DFT results

formula	symmetry	system	method	volume [A^3/atom]	experiment
AlWNb	Cmcm	-	r2SCAN+SOC	16	-
B2NP	I-42d	-	DFT (PBEsol)	8	-
ReB2 (rhenium diboride)	R-3m	-	HSE06 hybrid DFT	9	ReB2 (P63/mmc): volume 9.08 Å³/atom (diffraction)
Ca4N2ClI	P-6m2	under 8 GPa	HSE06 hybrid DFT	19	-
NbS	Cm	-	PET-OMat-S (machine-learned potential)	17	NbS (P-6m2): volume 15.55 Å³/atom (diffraction)
InSc2N3	Cmcm	-	HISS+SOC	12	-
WPtHg	P4/nmm	-	HSE06 hybrid DFT	17	-
tetragonal scheelite bismuth vanadate	-	(110) biaxial strain, ε = +3%	PET-OMAD-S+D3(BJ) (machine-learned potential)	13	unstrained BiVO4 (Pbcn): volume 13.46 Å³/atom (diffraction)